Calculated properties

## Hf8Al4CN3 (P-3m1, trigonal), under biaxial strain of +3% in the (0001) plane
GGA-PBEsol results
remark: doubtful
elastic strain energy: 24.32 meV atom⁻¹

## Co20Al3C6 (Fm-3m, cubic)
GGA-PBE results
magnetization M: 0.53 μB per atom

## MnAs (P63/mmc, hexagonal)
DFT-LDA results
near-Fermi-level density of states (DOS, window half-width ≈ 0.2 eV): 0.843 states/eV per atom
mean Fermi speed: 3.157 10⁵ m/s
degree of spin polarisation around E_F: -21.42 %
maximum local spin moment: 2.212 Bohr magnetons
experiment: ordered moment = 2.7 μB (powder, for Mn, 293 K, form factor extrapolated to H = 0, neutron diffraction)

## RbCoSiO4 (Pnma, orthorhombic)
PBE+U results
a: 8.664 Å
unit-cell parameter b: 5.766 Å
lattice parameter c: 9.243 Å

## HfSiC2 (P63mc, hexagonal)
GGA-PBEsol results
calculated E_g^dir: 1.095 eV

## Cd2ZnSeTe2 (P3m1, trigonal), under biaxial strain of +1.5% in the (0001) plane
GGA-PBEsol results
orientationally averaged effective hole mass (harmonic average): 0.152 mₑ
elastic strain energy: 3.128 meV atom⁻¹
average in-plane normal stress (+ tensile, − compressive): 1.210 GPa

## TiSnS4 (Pc, monoclinic), +2.4% biaxial strain in (001), no Poisson relaxation
GGA-PBEsol results
remark: doubtful: the gap is so narrow that the bands may be crossed or inverted
calculated energy band gap: 0.07 eV

## CuZn2GaS4 (I-42m)
PET-OMat-S (machine-learned potential) results
volume per atom: 19.6 Å³ per atom
experiment: volume = 19.03 Å³/atom (299 K, diffraction)

## LiNbO3-type LiTaO3
PBE0@PBE results
calculated E_g^dir: 6.348 eV
experiment: smallest direct gap = 4.9 eV (298 K)

## ordered InTe0.25Se0.25S0.5 (P3m1, trigonal), P3m1 site ordering, fraction of unlike pairs = 12%
PBE+D3(BJ) results
D_calc: 5.180 g cm⁻³
mean nearest-neighbor separation: 2.649 Å
a: 4.033 Å
lattice parameter c: 33.23 Å

## SrSiSb2 (P3m1, trigonal)
GGA-PBEsol results
D_calc: 4.534 g cm⁻³
mean nearest-neighbor separation: 2.738 Å
a: 4.021 Å
lattice parameter c: 9.397 Å
mean distance d_avg of the 4 nearest atoms from the Sr site: 3.289 Å

## Ag4AuNiSn2 (P-4m2), on the lattice of Ag4CuNiSn2
TPSS results
remark: doubtful
total DOS at the Fermi energy: 0.389 states/eV per atom

## Pd2Ge (Pnma, orthorhombic)
r²SCAN results
remark: doubtful: it includes the strain energy of another functional's geometry
ΔH_f: -0.51 eV atom⁻¹

## half-Heusler ZrCoSb (F-43m)
TASK results
calculated energy band gap: 1.39 eV

## LiMnC2O6 (R32, rhombohedral)
PET-OMat-S (machine-learned potential) results
remark: without LO-TO splitting
ω_max(Γ): 1370 cm⁻¹

## VWO5 (Pmm2), +4.5% biaxial strain in the (001) plane
GGA-PBE results
a: 4.015 Å
unit-cell parameter b: 12.85 Å
lattice parameter c: 3.790 Å
D_calc: 5.349 g cm⁻³
mean nearest-neighbor separation: 1.858 Å
shortest V nearest-neighbour distance: 1.656 Å

## Pb2ZrSnO6 (Pmm2)
GGA-PBEsol results
volume per atom: 14.0 Å³ per atom

## MoSeTe (P-6m2, hexagonal), [1-100] axis strained uniaxially by +1.5%
optB88-vdW results
calculated energy band gap: 0.32 eV

## L10 NiPd
GGA-PBE results
near-Fermi-level density of states (DOS, window half-width ≈ 0.2 eV): 1.694 states/eV per atom
mean Fermi speed: 2.702 10⁵ m/s
degree of spin polarisation around E_F: -77.87 %
maximum local spin moment: 0.776 Bohr magnetons

## ordered Ge0.5Sn0.5O (P4mm, tetragonal)
HSEsol results
calculated energy band gap: 1.14 eV

## PbGeO3 (Cm)
r²SCAN results
remark: doubtful: it includes the strain energy of another functional's geometry
ΔH_f: -1.41 eV atom⁻¹

## Ru2IrNiSi8 (R3m, rhombohedral)
GGA-PBE results
ΔH_f: -0.35 eV atom⁻¹

## Bi2InSbTe6, 2D slab
HSE03 results
remark: doubtful
IP: 5.41 eV

## fluorite-type CoSi2, under +3% shear between [001] and [110]
GFN1-xTB (tight binding) results
elastic strain energy: 2.247 meV atom⁻¹
shear stress τ: 1.661 GPa